{"compound": "ordered Hf0.5Zr0.5O2", "space_group": "P-4m2", "system": "(110)-plane biaxial strain: +0.8%", "method": "PBEsol", "lowest optical phonon at the zone centre (negative if imaginary) [cm⁻¹]": 80.14, "mean electronic relative permittivity": 5.348}
{"compound": "Ga2AlN3", "space_group": "P63mc", "method": "PBE", "density [g/cm³]": 5.066, "mean distance to the nearest neighbour [Å]": 1.935, "lattice constant a [Å]": 3.188, "lattice constant c [Å]": 15.53, "mean distance from the Ga site to its 4 nearest neighbours [Å]": 1.962}
{"compound": "WTeO6", "space_group": "P4/mmm", "method": "PBEsol", "lowest optical phonon at the zone centre (negative if imaginary) [cm⁻¹]": -119.1}
{"compound": "ordered Cd0.5Zn0.5Se", "space_group": "P3m1", "method": "PBE+D3(BJ)", "remark": "without LO-TO splitting", "top optical phonon [cm-1]": 212}
{"compound": "Ag2Se", "space_group": "P212121", "method": "LDA", "remark": "doubtful: it relaxed to a cell whose proportions differ from the given one's by over 8%", "volume [Å³/atom]": 18.8, "lab value": "volume = 19.86 Å³/atom (290 K, diffraction)"}
{"compound": "HfNbTi2O8", "space_group": "Cmm2", "system": "at 10 GPa", "method": "PBEsol", "net moment [μB/atom]": 0.05}
{"compound": "ordered PbS0.25Se0.25Te0.5", "space_group": "C2/m", "system": "-0.75% strain applied along the [100] axis", "method": "PET-OMat-S (machine-learned potential)", "volume [Å³/atom]": 31.8}
{"compound": "SrAgSeCl", "space_group": "P4/nmm", "method": "PBEsol", "volume [Å³/atom]": 23.4}
{"compound": "ordered Ba1.5Sr0.5ZrO4", "space_group": "Amm2", "system": "+1.5% strain applied along the [001] axis", "method": "PBEsol", "remark": "doubtful", "mean electron mass [m_e]": 0.52}
{"compound": "CrAuO2", "space_group": "R-3m", "system": "10 GPa", "method": "HSE03", "computed band gap [eV]": 1.74}
{"compound": "CuAgCl2", "space_group": "P4/mmm", "system": "keeping the NaAgCl2 lattice", "method": "PBEsol", "mean distance to the nearest neighbour [Å]": 2.745, "mean distance from the Cu site to its 6 nearest neighbours [Å]": 2.750}
{"compound": "ordered PbZr0.5Ti0.5O3", "space_group": "Imm2", "system": "+1.5% shear, axes [001] and [010]", "method": "r²SCAN", "mean distance to the nearest neighbour [Å]": 2.047, "shortest distance from O to its first shell of neighbours [Å]": 1.883, "longest distance from O to its first shell of neighbours [Å]": 2.144}
{"compound": "AlNO4", "space_group": "P3121", "method": "PBEsol", "remark": "doubtful: it includes the strain energy of another functional's geometry", "energy of formation [eV/atom]": -1.04}
{"compound": "Mo", "method": "WC", "density of states at the Fermi level [states/eV per atom]": 0.604, "mean Fermi velocity [10⁵ m/s]": 7.977}
{"compound": "ordered HfGe0.5Si0.5O4", "space_group": "I-4", "system": "(110)-plane biaxial strain: -2.4%", "method": "PBEsol", "lattice constant c [Å]": 10.15, "density [g/cm³]": 8.407, "mean distance to the nearest neighbour [Å]": 1.776, "shortest distance from Ge to its first shell of neighbours [Å]": 1.762, "longest distance from Ge to its first shell of neighbours [Å]": 1.770, "strain normal to the (110) plane [%]": 2.214}
{"compound": "BN", "space_group": "F-43m", "system": "+3% strain applied along the [111] axis", "method": "LDA", "remark": "without LO-TO splitting", "top optical phonon [cm-1]": 1074, "lab value": "unstrained BN (zinc blende, F-43m): highest zone-centre phonon = 1055 cm⁻¹ (UV Raman)"}